{"formula": "WSSe", "sg": "R3m", "xc": "PBE+D3(BJ)", "calculated E_g [eV]": 0.83, "lab value": "WSSe (R3m): optical gap = 1.77 eV (film, 1 layer, 295 K, micro-photoluminescence peak)"}
{"formula": "TiGeO4", "sg": "Cmmm", "xc": "GGA-PBEsol", "remark": "without LO-TO splitting", "top zone-centre optical mode [cm⁻¹]": 798}
{"formula": "hexagonal Na3Sb", "sg": "P63/mmc", "case": "+1.6% biaxial strain in the (0001) plane", "xc": "GGA-PBEsol", "lowest q = 0 optical phonon frequency ν_opt (minus sign if imaginary) [cm⁻¹]": 41.99}
{"formula": "InScO3", "sg": "C2/m", "xc": "MACE-MPA-0 (machine-learned potential)", "remark": "without LO-TO splitting", "top zone-centre optical mode [cm⁻¹]": 617}
{"formula": "Na4SrTe2F2", "sg": "P4/mmm", "xc": "HSE06@PBE", "calculated direct band gap [eV]": 1.588}
{"formula": "CoNi2Cu", "sg": "P4mm", "case": "under biaxial strain of -3% in the (001) plane, other dimensions fixed", "xc": "MACE-MPA-0 (machine-learned potential)", "energy relative to the unstrained structure [meV/atom]": 28.53, "mean in-plane stress σ_∥ (positive = tensile) [GPa]": -15.00}
{"formula": "YSc2InN4", "sg": "I4/mmm", "xc": "optB88-vdW", "remark": "without LO-TO splitting", "top zone-centre optical mode [cm⁻¹]": 536}
{"formula": "BaMoP2O8", "sg": "C2/m", "xc": "WC", "remark": "doubtful: it includes the strain energy of another functional's geometry", "formation energy from the elements [eV atom⁻¹]": -2.42}
{"formula": "MgCu2GeTe4", "sg": "I-4", "xc": "PET-OMat-S (machine-learned potential)", "c44 [GPa]": 25.05, "Poisson's ratio (Voigt–Reuss–Hill average)": 0.320, "polycrystalline P-wave velocity [km s⁻¹]": 3.654, "isotropic aggregate V_S [km s⁻¹]": 1.881, "elastic Debye temperature θ_D [K]": 203.6}
{"formula": "Y3Mn6NiC2", "sg": "P63/mmc", "xc": "GGA-PBE", "formation energy from the elements [eV atom⁻¹]": -0.09}
{"formula": "Bi2RuScO6", "sg": "P4/mmm", "xc": "SevenNet-l3i5 (machine-learned potential)", "remark": "without LO-TO splitting", "top zone-centre optical mode [cm⁻¹]": 775}
{"formula": "Li2PbTa2O7", "sg": "I4/mmm", "xc": "GGA-PBEsol", "orientationally averaged effective hole mass (harmonic average) [m₀]": 1.047}
{"formula": "Nb4ZrN5", "sg": "R-3m", "xc": "LDA", "density of electronic states g(E) within roughly 0.2 eV on either side of the Fermi level [states/eV per atom]": 0.463}
{"formula": "ZrReSe4", "sg": "P-6m2", "case": "[11-20] axis strained uniaxially by +1.6%", "xc": "PBE+D3(BJ)", "mean ε_trans [%]": -0.665}
{"formula": "HgZnBiBr", "sg": "P3m1", "case": "in the HgZnBiI lattice", "xc": "GGA-PBE", "density of electronic states g(E) within roughly 0.2 eV on either side of the Fermi level [states/eV per atom]": 0.219, "average v_F [10⁵ m/s]": 3.233}
{"formula": "ZrTi5N6", "sg": "C2/m", "xc": "PET-OMat-S (machine-learned potential)", "remark": "without LO-TO splitting", "top zone-centre optical mode [cm⁻¹]": 579}
{"formula": "rock-salt NbN", "xc": "GGA-PBE", "formation energy from the elements [eV atom⁻¹]": -1.00, "lab value": "NbN (phase not stated): formation enthalpy = -59 kcal/mol (298 K)"}
{"formula": "LiNbS3", "sg": "R3c", "case": "under biaxial strain of +1.5% in the (0001) plane, other dimensions fixed", "xc": "GGA-PBE", "remark": "doubtful: the result may have an error that comes from the set-up or the analysis", "effective mass of electrons [m₀]": 0.70}
{"formula": "Ca3AuN", "sg": "Pm-3m", "xc": "GGA-PBEsol", "cell length a [Å]": 4.771, "crystal density [g/cc]": 5.063, "mean nearest-neighbour distance [Å]": 2.583, "lab value": "a = 4.822 Å (diffraction)"}
{"formula": "L21 VMn2Si", "xc": "MACE-MPA-0 (machine-learned potential)", "G_VRH [GPa]": 104.7, "aggregate Young's modulus Y (VRH) [GPa]": 273.0, "c11 [GPa]": 361.3, "c12 [GPa]": 166.4, "c44 [GPa]": 109.9, "Poisson's ratio (Voigt–Reuss–Hill average)": 0.303}
{"formula": "Sb2OTe2", "case": "2D slab, biaxial strain ε_∥ = -1.5%", "xc": "PBE+D3(BJ)", "ionization potential (IP) [eV]": 4.56}
{"formula": "Cd2SSe", "sg": "R-3m", "case": "(0001)-plane biaxial strain: -1.6%", "xc": "PBE+D3", "remark": "doubtful: the average over energy may be far from the value at the Fermi level itself, and can even change the other way", "density of electronic states g(E) within roughly 0.2 eV on either side of the Fermi level [states/eV per atom]": 0.113}
{"formula": "ZrSe2", "sg": "P-3m1", "case": "[1-100] axis strained uniaxially by +1%", "xc": "PBE+D3(BJ)", "remark": "without LO-TO splitting", "top zone-centre optical mode [cm⁻¹]": 246}
{"formula": "wurtzite ZnO", "sg": "P63mc", "xc": "B3LYP", "calculated direct band gap [eV]": 2.894, "lab value": "band gap = 3.37 eV (wurtzite)"}
{"formula": "AlBN2", "sg": "P-3m1", "case": "at 3 GPa", "xc": "r2SCAN+D3(BJ)", "calculated E_g [eV]": 2.16}
{"formula": "FeI2", "case": "sheet, -1.2% biaxial strain in its plane", "xc": "HSE03", "magnetic moment [μB/atom]": 1.33}
{"formula": "MnFePtNi", "sg": "Pmm2", "case": "+3% biaxial strain in the (010) plane, other dimensions held", "xc": "GGA-PBE", "remark": "doubtful", "mean nearest-neighbour distance [Å]": 2.647, "minimum first-shell distance around Ni [Å]": 2.618, "first-shell Ni bond distance (max.) [Å]": 2.853}
{"formula": "CuAu-ordered Ga2SbAs", "sg": "P-4m2", "xc": "GGA-PBEsol", "average volume per atom [Å^3/atom]": 25.6}
{"formula": "LuIn2Ge", "sg": "P4/mmm", "xc": "PW91", "bulk elastic modulus [GPa]": 61}
{"formula": "Cu2FeSnS4", "sg": "Fmm2", "xc": "WC", "average volume per atom [Å^3/atom]": 19.5, "lab value": "Cu2FeSnS4 (P-42m): volume = 19.84 Å³/atom (diffraction)"}
{"formula": "hexagonal V2N", "xc": "r2SCAN+rVV10", "calculated E_g [eV]": 0.00}
{"formula": "Ru2CoNi", "sg": "P2/m", "xc": "r²SCAN", "calculated E_g [eV]": 0.00}